Calculated properties

ordered In0.5Ga0.5N (space group Pmn2_1, #31), (100) face, 5.0 Å film by HSE06@PBE => calculated direct band gap 1.636 eV [experimental value: In0.5Ga0.5N (alloy, wurtzite, P63mc): band gap = 1.75 eV (film, 295 K, optical absorption)]
zirconium tungsten nitride ZrWN2 (space group P-6m2, #187), (11-20) face, 7.3 Å film by r2SCAN => electronic density of states near the Fermi level (within about 0.2 eV) 0.267 states/eV per atom
yttrium scandium indium nitride YSc2InN4 (space group I-4m2, #119), (100) face, 6.9 Å film by PBEsol => calculated direct band gap 0.860 eV
MgSnGe2O4 (space group Amm2, #38) by r2SCAN (remark: doubtful: it includes the strain energy of another functional's geometry) => formation energy per atom -1.52 eV atom⁻¹
aluminum oxide Al2O3, (100) slab, about 12 Å thick, with In for the outermost Al by HSE06@PBE => calculated electronic band gap 4.76 eV
M'-LuTaO4 (space group P2/c, #13) by PBEsol => formation energy per atom -3.32 eV atom⁻¹
Sr4Li4AlSn3 intermetallic (space group P3m1, #156) by SevenNet-l3i5 (machine-learned potential) => average volume per atom 28.8 Å³/atom
Al2CO (space group P-6m2, #187), (11-20) face, 6.9 Å film by PET-OMat-S (machine-learned potential) => surface formation energy 1.32 J m-2
MgPt3N3F3 (space group Pm, #6) by PBEsol (remark: doubtful: it includes the strain energy of another functional's geometry) => formation energy per atom -0.48 eV atom⁻¹
gallium indium nitride Ga2InN3 (space group P-3m1, #164) by PBEsol => a 3.087 Å, length of lattice vector c 7.601 Å, calculated density 7.843 g cm⁻³, average nearest-neighbor distance 2.160 Å, shortest interatomic distance 2.132 Å
HfMoN2O2 (space group C2/m, #12), (110) face, 3.7 Å film by PBEsol => ionization potential (IP) 5.97 eV
zinc tin sulfide ZnSnS3 (space group R3c, #161) by PBE => average volume per atom 20.7 Å³/atom
MnCrGa2 intermetallic (space group Fm-3m, #225), (110) face, 6.2 Å film by PET-OMat-S (machine-learned potential) => surface formation energy 1.17 J m-2
GePtS2Se2, Sb substituting for Se in a sheet, 1 in 12 by PBEsol (remark: doubtful: the moment doesn't fit the electron count, so bands are partly filled on this k-mesh) => net μ_spin per cell 0.502 Bohr magnetons, maximum site-projected spin moment 0.057 Bohr magnetons
γ-HMnO2 (space group P21/c), N substituting for O (3-fold site), 1 in 16 by PBEsol => net μ_spin per cell 1 Bohr magnetons, maximum site-projected spin moment 3.035 Bohr magnetons
ordered Sc0.5Al0.5N (space group P4/mmm, #123), neutral Sc vacancy (VSc), 32-atom cell, from the pure elements by r2SCAN => E_f 9.82 eV